First-principles data

DFT (PBE) run on HgCdSeTe (R3m) (remark: doubtful) finished: C44 = 11.50 GPa, Poisson's ratio (Hill) = 0.351, polycrystalline P-wave velocity = 2.926 km s⁻¹, transverse acoustic velocity vT in polycrystalline form = 1.403 km s⁻¹, Debye temperature ΘD from the average sound velocity = 146.1 K
AM05 run on Ba3SrTa2O9 (P63/mmc, No. 194) (remark: doubtful: it includes the strain energy of another functional's geometry) finished: ΔEf = -3.1 eV atom⁻¹
PBE0@PBE run on GeSnSe4, sheet finished: electron affinity χ = 5.2 eV
DFT-LDA run on ordered Cd0.5Zn0.5S (P3m1, No. 156), +4.5% equibiaxial strain in (11-20), other strain components zero finished: direction-averaged hole mass mh (harmonic mean) = 0.413 m_0, elastic strain energy = 41.79 meV/atom, mean in-plane stress (negative in compression) = 6.273 GPa
DFT (PBEsol) run on LaNi2Ge2 (I4/mmm, No. 139) finished: V/N = 17 Å³ per atom
LAK run on PtNi3Ge4 (P4/mmm, No. 123), at p = 15 GPa finished: average DOS within approximately ±0.2 eV of the Fermi level = 0.400 states/eV per atom
DFT (PBEsol) run on Ba2LaNbO6 (Fm-3m, No. 225) finished: cell parameter a = 8.641 Å, density = 6.202 g/cc, average nearest-neighbor distance ⟨dNN⟩ = 2.236 Å; vs experimental value: a = 8.592 Å (cubic)
DFT (PBE) run on ordered Hf0.25Zr0.75O2 (P-4m2, No. 115), +6.75% shear deformation between [001] and [110] finished: elastic strain energy = 1.924 meV/atom, τ_shear = 1.012 GPa
GW (G0W0@PBE) run on LiBaP (P-6m2, No. 187) finished: theoretical energy gap = 1.2 eV
PBE0 run on cubic CdF2 finished: theoretical minimum direct band gap = 6.354 eV; vs experimental value: smallest direct gap 8.4 eV
PBE0 run on YScAlN3 (Amm2, No. 38), at p = 8 GPa finished: theoretical minimum direct band gap = 2.259 eV
GW (G0W0@LDA) run on AlN finished: theoretical minimum direct band gap = 5.851 eV; vs experimental value: band gap 6.2 eV (wurtzite, 300 K, direct)
DFT (PBEsol) run on Co3NiSi8 (Pmmm, No. 47) finished: cell parameter a = 3.762 Å, b = 5.337 Å, c = 7.512 Å, density = 5.067 g/cc, average nearest-neighbor distance ⟨dNN⟩ = 2.293 Å
DFT-LDA run on Al3P2As (Imm2), +0.8% biaxial strain in the (001) plane finished: V/N = 21 Å³ per atom
DFT (PBE) run on Ga3AlN4 (P-43m), +0.5% uniaxial strain along [111] finished: V/N = 12 Å³ per atom
MACE-MPA-0 (machine-learned potential) run on PtCoSi (P3m1, No. 156) finished: lowest q = 0 optical phonon frequency ν_opt (minus sign if imaginary) = 97.54 cm-1
revTPSS run on CuNi2AgAl4 (P4/mmm, No. 123) finished: theoretical energy gap = 0.0 eV
DFT-LDA run on In3Ga3NAs5 (Pm) finished: V/N = 22 Å³ per atom
PBE+D3(BJ) run on GaAlN2 (P3m1) finished: direction-averaged hole mass mh (harmonic mean) = 0.694 m_0
PBE+D3(BJ) run on HfPtSe4 (P2/m, No. 10) finished: ΔEf = -0.8 eV atom⁻¹
PET-MAD-S 1.6 (machine-learned potential) run on ordered InP0.5Sb0.5 (P4/mmm, No. 123) finished: VRH shear modulus G = 34.89 GPa, polycrystalline Young's modulus (Hill) = 88.77 GPa, C11 = 108.8 GPa, C12 = 57.89 GPa, C13 = 28.78 GPa, C33 = 136.5 GPa
rev-vdW-DF2 run on WMoTe4 (P-6m2), at 4 GPa finished: V/N = 24 Å³ per atom
r2SCAN meta-GGA run on Ni2Ti4O9F2 (C2/m, No. 12) finished: magnetization M = 0.2 Bohr magnetons per atom
r2SCAN meta-GGA run on YFe3 (R-3m, No. 166), +0.75% [0001] uniaxial strain finished: average DOS within approximately ±0.4 eV of the Fermi level = 0.881 states/eV per atom, spin polarization P close to the Fermi level = -65.22 %, largest single-site spin moment (m_max) = 2.713 Bohr magnetons, elastic strain energy = 0.492 meV/atom, uniaxial stress (tension positive) = 1.331 GPa; vs experimental value: unstrained YFe3 (R-3m): ordered moment 1.77 μB (polycrystal, for Fe, 2 K, mean over Fe sites)
DFT-LDA run on 9R Li (R-3m, No. 166), ε = +2% along [0001], all other strain components zero finished: average DOS within approximately ±0.2 eV of the Fermi level = 0.501 states/eV per atom, average electron speed at the Fermi level = 7.647 10⁵ m/s
DFT (PBEsol) run on CrMoO6 (P4mm, No. 99) finished: V/N = 13 Å³ per atom
DFT (PBEsol) run on ordered Cd0.25Zn0.75O (P3m1, No. 156), lattice parameters set to MgZn3O4 values finished: average nearest-neighbor distance ⟨dNN⟩ = 1.944 Å, average of the 4 shortest interatomic distances from the Cd site = 2.110 Å
revPBE+D3(BJ) run on ordered Hg0.5Zn0.5Te (P-4m2, No. 115), lattice parameters set to CdZnTe2 values (remark: without LO-TO splitting) finished: top zone-centre optical mode = 187 cm-1
MACE-MPA-0 (machine-learned potential) run on CrFePt3Ni3 (P-4m2) finished: lowest q = 0 optical phonon frequency ν_opt (minus sign if imaginary) = 90.30 cm-1
PET-OMAD-S (machine-learned potential) run on Ru5Pt (P-6m2, No. 187) finished: VRH shear modulus G = 156.2 GPa, polycrystalline Young's modulus (Hill) = 401.0 GPa, C11 = 546.5 GPa, C12 = 186.7 GPa, C13 = 187.5 GPa, C33 = 560.1 GPa
DFT (PBEsol) run on ZrNbFe4 (F-43m) (remark: doubtful: it includes the strain energy of another functional's geometry) finished: ΔEf = -0.2 eV atom⁻¹
PBE+D4 run on SrO (P4/nmm, No. 129) finished: energy per atom referenced to the P63/mmc structure = 200.6 meV/atom